compound; space group; method; volume per atom [Å3/atom]; experimental value
Mo₂NiLi₇O₁₀; P1, no. 1; r2SCAN+U; 9; -
ReAgO₄; P3₁21, no. 152; r2SCAN meta-GGA; 17; ReAgO4 (I41/a): volume = 14.18 Å³/atom (297 K, diffraction)
Re₅W₂SiB₂; P4/mbm, no. 127; r2SCAN meta-GGA; 13; -
Ni₂Lu₃Ge₃; Cmcm, no. 63; r2SCAN meta-GGA; 18; -
MgZnSi2O6; R-3; r2SCAN+rVV10; 14; -
CdHgMg; I4mm, no. 107; r2SCAN meta-GGA; 21; -
RbSbO₂; C2/c, no. 15; r2SCAN meta-GGA; 21; -
Th₂Sb₂AsSe; P4mm, no. 99; DFT (PBEsol); 26; -
BaKP; F4̄3m, no. 216; r2SCAN meta-GGA; 37; -
AlPO₄-20; -; r2SCAN+rVV10; 19; volume = 20.62 Å³/atom (295 K, diffraction)
BeNaF₃; P2₁, no. 4; r2SCAN meta-GGA; 12; -
InBa₃S₄Cl; I4/mcm, no. 140; r2SCAN+rVV10; 28; volume = 27.93 Å³/atom (296 K, diffraction)
BiKO₂; Cm, no. 8; r2SCAN meta-GGA; 18; BiKO2 (C2/c): volume = 18.92 Å³/atom (diffraction)
PbHgAu; F4̄3m, no. 216; r2SCAN meta-GGA; 26; -
Bi₇Nd₃; Cmmm, no. 65; r2SCAN+rVV10; 31; -
Zn₂LiRbTe₃; Ama2, no. 40; r2SCAN meta-GGA; 32; -
PtMg₂Si; P6₃/mmc, no. 194; r2SCAN meta-GGA; 17; volume = 16.73 Å³/atom (diffraction)
Tc₃As₇; R3, no. 146; r2SCAN meta-GGA; 19; -
Th2Te4O11Cl2; P-1; r2SCAN+rVV10; 19; -
SnAlLaSrO₆; R3, no. 146; HSE06 hybrid DFT; 12; -
Ni₂Zr₂HfSc; Cmmm, no. 65; r2SCAN meta-GGA; 18; -
AgSbS₂; R3̄m, no. 166; r2SCAN+rVV10; 21; AgSbS2 (C2/c): volume = 23.17 Å³/atom (diffraction)
NbSe; P6̄m2, no. 187; DFT (PBEsol); 17; -
GaLuI; P3̄m1, no. 164; r2SCAN+rVV10; 27; -